Simulation summary

formula  symmetry  case  experimental value  theory  calculated band gap by G0W0 [eV]
α-germanium(II) selenide  -  -  band gap 1.0 eV (single crystal, optical absorption)  G0W0 from r²SCAN  1.56
TlSn2F5  P21/m  against: Si  -  G0W0 from r²SCAN  5.26
TlPO4 (thallic phosphate)  Pnma  -  -  G0W0 from r²SCAN  3.44
Hg2InTaO6  R-3  -  -  G0W0 from r²SCAN  2.61
PbZrSi2O8  C2/m  -  -  G0W0 from r²SCAN  3.54
ordered GaSe0.5S0.5  P-3m1  -  -  G0W0 from r²SCAN  2.60
PbSiO4  I41/amd  -  -  G0W0 from r²SCAN  2.27
LiGaTiS4  I-4  -  -  G0W0 from r²SCAN  2.86
Pb3Mg4TiO12  R3  -  -  G0W0 from r²SCAN  2.95
ZnCl2 (zinc(II) chloride)  P-3m1  -  -  G0W0 from r²SCAN  6.83
ZnTiSb2O6  R3  -  -  G0W0 from r²SCAN  4.08
PbSi2O6  C2/c  -  -  G0W0 from r²SCAN  4.08